DFT-PBEsol gives 9R-barium ruthenium trioxide (+0.8% strain applied along the [0001] axis) a volume of 13 Å^3/atom. Measurements on unstrained BaRuO3 (R-3m) find a volume of 13.78 Å³/atom (diffraction).
BLYP+D3(BJ) predicts that MgHg4Se5 [I-4m2] has a formation energy per atom of -0.5 eV atom⁻¹.
DFT-r2SCAN gives Ga3AlN4 [P-43m] (+2.4% biaxial strain in the (001) plane, other dimensions held) an elastic strain energy of 17.01 meV/atom and an average in-plane stress (σ_xx + σ_yy)/2 (tensile > 0) of 9.709 GPa.
DFT-PBEsol predicts that CuPt-ordered AlAs2Ga (under 1.5 GPa) (remark: without LO-TO splitting) has a highest phonon wavenumber at q = 0 (without LO–TO splitting) of 367 cm⁻¹.
DFT (LDA) predicts that AgAuCl6 [R-3] (-1% (0001) biaxial strain) has an elastic strain energy of 0.700 meV/atom and an average in-plane stress (σ_xx + σ_yy)/2 (tensile > 0) of -0.544 GPa.
MACE-MPA-0 (machine-learned potential) gives LuNaSe2 [R-3m] a lowest q = 0 optical phonon frequency ν_opt (minus sign if imaginary) of 109.8 cm⁻¹.
DFT-HSE06 gives GaAl3N4 [Amm2] (-1% uniaxial strain along [100]) a calculated energy band gap of 4.4 eV. In the lab, Al0.75Ga0.25N (alloy, wurtzite, P63mc) shows a band gap of 5.25 eV (film, 300 K, deep-UV photoluminescence).
DFT-r2SCAN predicts that body-centered cubic elemental sodium (-2.25% (111) biaxial strain) has an e-ph resistivity at 300 K (I ∥ ab) of 2.816 μΩ-cm, a c-axis electron-phonon resistivity at 300 K of 3.045 μΩ-cm, a dimensionless electron–phonon coupling λ_el-ph of 0.167 and an electron mean free path at 300 K of 48.66 nm. When unstrained Na (Im-3m) is measured, the resistivity is 4.29 μΩ cm and the electron–phonon coupling constant is 0.16 (recommended thermodynamic lambda). When unstrained Na (bcc, Im-3m) is measured, the resistivity is 4.6 μΩ cm (293 K).
DFT (LDA) gives alpha-trigermanium tetranitride (remark: doubtful: it includes the strain energy of another functional's geometry) a formation energy per atom of -0.5 eV atom⁻¹. When Ge3N4 (phase not stated) is measured, the formation enthalpy is -65.3 kJ/mol, or -0.0967 eV/atom (298 K).
DFT-PBEsol gives hexagonal WC [P-6m2] (+1.5% biaxial strain in the (11-20) plane) a mean density of states in a window of roughly ±0.2 eV centred on E_F of 0.141 states/eV per atom, an elastic strain energy of 12.96 meV/atom and an average in-plane stress (σ_xx + σ_yy)/2 (tensile > 0) of 13.20 GPa.
PBEsol+SOC predicts that H6MnNa3 [R-3] (-3.6% (11-20) biaxial strain) has a net spin moment of 0.2 μ_B/atom.
DFT-PBEsol predicts that Al2GaV3Zn6 [C2/m] has a mean density of states in a window of roughly ±0.4 eV centred on E_F of 0.407 states/eV per atom.
r²SCAN+rVV10 predicts that Mg5SeZn [P4/mmm] has a volume of 22 Å^3/atom.
BLYP gives D022 Ni3V [I4/mmm] a mean density of states in a window of roughly ±0.2 eV centred on E_F of 0.763 states/eV per atom and an avg. Fermi velocity v_F of 2.531 10⁵ m/s.
PET-OMat-S+D3(BJ) (machine-learned potential) gives stibnite Sb2S3 [Pnma] (+1.5% biaxial strain in the (001) plane) an elastic strain energy of 2.020 meV/atom and an average in-plane stress (σ_xx + σ_yy)/2 (tensile > 0) of 0.911 GPa.
r²SCAN+rVV10 predicts that Br3Cl3Rb2Te [Cm] has a formation energy per atom of -1.5 eV atom⁻¹.
DFT-r2SCAN gives Hf2Se3Te [P3m1] (-0.75% strain applied along the [1-100] axis) a mean density of states in a window of roughly ±0.2 eV centred on E_F of 0.142 states/eV per atom.
DFT (LDA) gives calcium molybdenum oxide [P21/c] a formation energy per atom of -2.5 eV atom⁻¹. Experiment gives CaMoO4 (I41/a) a formation enthalpy of -1541.4 kJ/mol (single crystal, 298 K).
DFT (LDA) gives Al2S8Zn5 [I-4m2] (remark: doubtful: it includes the strain energy of another functional's geometry) a formation energy per atom of -1.0 eV atom⁻¹.
DFT-r2SCAN gives Ba3Zn2O5 [Immm] a lowest q = 0 optical phonon frequency ν_opt (minus sign if imaginary) of -142.4 cm⁻¹.
evGW@r²SCAN gives B20 GeRu (-1% strain applied along the [111] axis) (remark: doubtful) a calculated energy band gap of 0.3 eV. In experiments on unstrained GeRu (B20 cubic, P213), the band gap is 0.15 eV (ceramic, electrical resistivity).
DFT-HSE06 gives Cd6S3SeTe2 [C2] (sheared by +1.2% between the [100] and [010] axes) a calculated energy band gap of 1.4 eV.
DFT-HSE06 gives AcCuTeO6 [P312] (+2.4% shear strain between [11-20] and [0001]) an avg. NN distance r_NN of 1.987 angstrom, a d_min(O–first shell) of 1.916 angstrom and a distance from O to its farthest first-shell neighbor of 1.986 angstrom.
DFT-PBEsol gives AlGa3O4 [P1] (remark: doubtful) a harmonic mean of the directional hole effective masses of 0.737 m₀.